Calculated properties

SnK2GeBr6 [No. 6]
functional: PET-MAD-S 1.6 (machine-learned potential)
formation energy: -1.4 eV/atom

Na2HCl [No. 127]
functional: PBE
formation energy: -0.9 eV/atom

VTiSi4 [No. 38]
functional: r2SCAN
remark: doubtful: it includes the strain energy of another functional's geometry
formation energy: -0.4 eV/atom

SnZr2Pb3O9 [No. 6]
functional: PBE
remark: doubtful: it includes the strain energy of another functional's geometry
formation energy: -2.1 eV/atom

InBNP [No. 160]
functional: PET-MAD-S 1.6 (machine-learned potential)
formation energy: -0.3 eV/atom

Al4YBN6 [No. 156]
functional: PBEsol
formation energy: -1.2 eV/atom

Cd7ZnSe8 [P3m1]
functional: PBEsol
formation energy: -0.6 eV/atom

NbHfSr2O6 [No. 87]
functional: PBEsol
formation energy: -3.2 eV/atom

Ti4GeC3 [No. 215]
functional: PBE
formation energy: 0.0 eV/atom

fct PtFe
functional: r2SCAN
remark: doubtful: it includes the strain energy of another functional's geometry
formation energy: -0.3 eV/atom
expt.: formation enthalpy = -45.9 kJ/mol (give or take 0.02)

CdHgCo2 [No. 225]
functional: MACE-MPA-0 (machine-learned potential)
remark: not the ground state
formation energy: 0.4 eV/atom

Mo2S3Se [No. 156]
functional: revTPSS
remark: doubtful: it includes the strain energy of another functional's geometry
formation energy: -0.8 eV/atom